With r²SCAN, we obtain for Pt3Tl2 (space group P63/mmc) (remark: metallic, and in good metals electrons carry most of the heat) a Pugh's ductility index (B/G) of 2.63, a longitudinal sound velocity v$_L$ of 3.40 km/s, a shear-wave speed c$_s$ of 1.71 km/s, an average acoustic velocity of 1.91 km/s, a Debye temperature of 211 K and an amorphous limit of the lattice thermal conductivity of 0.52 W/mK. Measurements on it find a Debye temperature of 218 K (hexagonal Pt3Tl2 type, single crystal, calorimetric, low-temperature heat capacity).
Calculations on NbCo$_2$B$_4$ (space group Immm, No. 71) with r²SCAN yield a DOS(E$_F$) of 0.24 per eV per atom.